First-principles data

formula	space group	lab value	method	cell volume per atom [A^3/atom]
Pb2NiMnO6	R3	-	r2SCAN+U	11.9
monoclinic strontium magnesium molybdate (Sr2MgMoO6)	P2_1/c, no. 14	Sr2MgMoO6 (P-1): volume = 12.29 Å³/atom (diffraction)	r2SCAN+U	12.3
monoclinic LuSiB3O8	P2_1/c, no. 14	-	r2SCAN	9.3
rhombohedral KNaB2O4	R32, no. 155	-	r2SCAN	12.7
monoclinic Zr3C2	C2/m, no. 12	-	r2SCAN	15.7
orthorhombic Sr2Si5N8	Pmn2_1, no. 31	-	r2SCAN	12.1
V2O5	C2	V2O5 (Pmmn): volume = 12.91 Å³/atom (diffraction)	r2SCAN	12.9
tetragonal MgPd4PtSe	P4/mmm, no. 123	-	PBEsol	15.6